Simulation summary

rev-vdW-DF2 predicts that hexagonal WSnS$_2$Te$_2$ (P$\bar{6}$m2, no. 187) has a computed electronic band gap of 0.00 eV.
HSE06@PBE predicts that tetragonal Cs$_2$K$_3$AgO$_2$Te (P$\bar{4}$m2, no. 115) has a computed electronic band gap of 2.57 eV.
B3LYP gives Cd3MnTe4 (Pmm2) (+4.5% biaxial strain in the (001) plane, other dimensions held) a computed electronic band gap of 1.75 eV.
r²SCAN+rVV10 predicts that trigonal titanium molybdenum aluminum carbide TiMo$_3$Al$_2$C$_2$ (P3m1, no. 156) (+2% [0001] uniaxial strain) has a computed electronic band gap of 0.00 eV.
RPBE predicts that tetragonal bismuth oxyiodide (under biaxial strain of -0.8% in the (001) plane) has a computed electronic band gap of 1.80 eV. When unstrained BiOI (P4/nmm) is measured, the band gap is 1.76 eV (indirect).
DFT-PBEsol predicts that Al3Sn (C2/m) has a computed electronic band gap of 0.00 eV.
DFT-PBEsol predicts that orthorhombic PtCuAsS$_2$ (Cmc2$_1$, no. 36) (+2.4% [010] uniaxial strain, lateral dimensions fixed) has a computed electronic band gap of 0.00 eV.
PW91 predicts that cubic hafnium oxide (Fm$\bar{3}$m, no. 225) has a computed electronic band gap of 3.76 eV. In the lab, HfO2 (phase not stated) shows a band gap of 5.5 eV.
optB88-vdW predicts that PtPdTe2S2 (Pm) (-1.6% biaxial strain in the (001) plane) has a computed electronic band gap of 0.00 eV.
vdW-DF-cx predicts that tetragonal nickel aluminum carbide Ni$_9$Al$_3$C (P4/mmm, no. 123) has a computed electronic band gap of 0.00 eV.
HSE06@PBE predicts that wurtzite indium phosphide (+1% [0001] uniaxial strain) has a computed electronic band gap of 1.22 eV. In experiments on InP (P63mc), the band gap is 1.42 eV (nanostructure, 300 K, photoluminescence).
HSE06@PBE predicts that monoclinic SnGe$_4$Te$_5$ (Cm, no. 8) has a computed electronic band gap of 0.62 eV.